compound  symmetry  case  method  remark  formation energy [eV/atom]  experimental value
W3Se5S  -  two-dimensional crystal  SCAN  -  -0.6  -
cubic Cd3Ag5Zn8  No. 221  -  PET-OMat-S (machine-learned potential)  -  0.0  -
cubic AuCd3  No. 221  -  SevenNet-0 (machine-learned potential)  -  -0.1  -
monoclinic Si2CSn  No. 8  -  GGA-PBEsol  -  0.3  -
orthorhombic Ga2AlSb3  No. 20  -  GGA-PBEsol  -  -0.1  -
monoclinic ordered Cd2P3I0.5Cl0.5  No. 5  -  r2SCAN+rVV10  doubtful: it includes the strain energy of another functional's geometry  -0.4  -
monoclinic NbWS4  No. 6  two-dimensional crystal, number of layers: 1  PET-OMat-S (machine-learned potential)  doubtful: it includes the strain energy of another functional's geometry  -0.9  -
InAg3  I4/mmm  -  GGA-PBE  -  0.0  -
monoclinic SnHfGe2O8  No. 3  -  SevenNet-l3i5 (machine-learned potential)  -  -2.0  -
tetragonal ordered KI0.25Br0.5Cl0.25  No. 139  -  r²SCAN  -  -2.0  -
hexagonal HfWN2  No. 187  -  revPBE  doubtful: it includes the strain energy of another functional's geometry  -0.9  -
monoclinic NbWGe2Si2  No. 12  -  rVV10  doubtful: it includes the strain energy of another functional's geometry  -0.1  -
cubic MgAg  No. 221  -  revPBE  -  -0.3  formation enthalpy = -37.6 kJ/mol (B2)
tetragonal La2Sb  No. 139  -  GGA-PBE  -  -0.9  formation enthalpy = -293.8 kJ/mol (300 K, direct-reaction isoperibol calorimetry)
rock-salt InAs  Fm-3m  -  GGA-PBEsol  doubtful: it includes the strain energy of another functional's geometry  0.0  InAs (F-43m): formation enthalpy = -58.6 kJ/mol (298 K)
hexagonal ZnTe  No. 186  -  GGA-PBEsol  doubtful: it includes the strain energy of another functional's geometry  -0.4  ZnTe (F-43m): formation enthalpy = -28.1 kcal/mol (298 K)